compound	symmetry	case	method	calculated E<sub>g</sub> [eV]	observed
Ba2YTaO6	C2/m	on the lattice of Ba2LaTaO6	HSE06 hybrid DFT	4.85	unstrained Ba2YTaO6 (Fm-3m): band gap 4.6 eV (powder, diffuse reflectance)
t-HfO<sub>2</sub>	-	[001]–[110] shear strain: +3.6%	M06-2X	9.33	unstrained HfO2 (phase not stated): band gap 5.8 eV (approximate value)
AuC<sub>2</sub>N<sub>3</sub>	Cmcm	-	GW (G₀W₀@PBE)	3.93	-
InAl<sub>3</sub>P<sub>2</sub>As<sub>2</sub>	R3m	-	HSE06 hybrid DFT	2.00	-